C24H12 (P21/c) (at 1 GPa) was studied in HSE06+D3(BJ), where its lowest optical phonon at the zone centre (negative if imaginary) equals 43.93 cm⁻¹.
Within LDA, a two-dimensional crystal of Ge2SeTe (+1.5% uniaxial strain along a shortest lattice vector) (remark: doubtful) is found to have an electron affinity of 3.91 eV.
Cd2Zn4S5Te (P3) (-1.5% biaxial strain in the (0001) plane) was studied in PET-OMat-S (machine-learned potential), where its energy relative to the unstrained cell equals 3.863 meV/atom and its mean in-plane stress, positive in tension equals -1.790 GPa.
Within B3LYP, cubic perovskite KTaO3 is found to have a theoretical band gap of 3.86 eV. Experiment gives KTaO3 (Pm-3m) a band gap of 3.65 eV (cubic perovskite, 77 K, second of two analyses of same data, Faraday effect).
Within r2SCAN, orthorhombic In5GaAs4Sb2 (Pmm2) is found to have a lattice constant a of 4.376 Å, a lattice constant b of 4.378 Å, a lattice constant c of 18.56 Å, a density of 5.543 g/cm³ and a mean distance to the nearest neighbour of 2.661 Å.
wurtzite ZnSe (P63mc) was studied in r2SCAN, where its volume equals 22.8 Å³ per atom. Measurements on it find a volume of 22.39 Å³/atom (diffraction).
Within PBEsol+SOC, tetragonal Zr2TaMn3 (P4/mmm) (+1.6% uniaxial strain along [001]) is found to have a density of states within about 0.2 eV of the Fermi level of 0.967 states/eV per atom, a largest spin moment on one atom of 0.618 μB and a largest orbital moment on one atom, in size of 0.009 μB.
Within mBEEF, epsilon1-Cu3Ge is found to have a reflectance at 589 nm of 52.85 %, a refractive index at 589 nm of 2.952, an extinction coefficient at 589 nm of 3.070, a refractive index at 193 nm of 1.445 and an extinction coefficient at 193 nm of 2.106.
Within PBEsol, trigonal HgCu3S3Te (P3m1) is found to have an energy of formation of -0.11 eV per atom.
orthorhombic Ta3W2Mo (Cmmm) was studied in BEEF-vdW, where its density of states within about 0.4 eV of the Fermi level equals 0.754 states/eV per atom.
Within r2SCAN+rVV10, rhombohedral In3Al2P2Sb3 (R3m) (remark: doubtful: it includes the strain energy of another functional's geometry) is found to have an energy of formation of -0.26 eV per atom.
Within PBEsol, MgInCoCl6 (P312) is found to have a hole mass (harmonic mean over directions) of 0.345 m_e.
tetragonal BaInSiF (P4/nmm) was studied in PET-MAD-S 1.6 (machine-learned potential), where its lowest optical phonon at the zone centre (negative if imaginary) equals 54.05 cm⁻¹.
tetragonal VMo8 (I4/mmm) was studied in vdW-DF2, where its volume equals 16.5 Å³ per atom.
Within PBEsol, orthorhombic HfZr3O8 (C222) is found to have an energy of formation of -3.55 eV per atom.
Co2BiAsS2 (P21) was studied in r2SCAN, where its mean electron mass equals 2.24 electron masses.